First-principles data

Task: estimate the HISS+SOC result for a (100)-oriented surface of TaYN$_{2}$O in Pnma, orthorhombic (slab thickness = 11.4 Å).
Answer: computed direct gap E$_{g}$,dir 3.616 eV
Measurements on bulk TaYN2O (alloy, Pnma) find a band gap of 2.1 eV (diffuse reflectance).

Q: What does hybrid DFT (HSE06) give for a (110)-oriented surface of PbCO$_{2}$Cl in C2/m, monoclinic (slab thickness = 12.4 Å)?
A: The computed direct gap E$_{g}$,dir is 4.684 eV.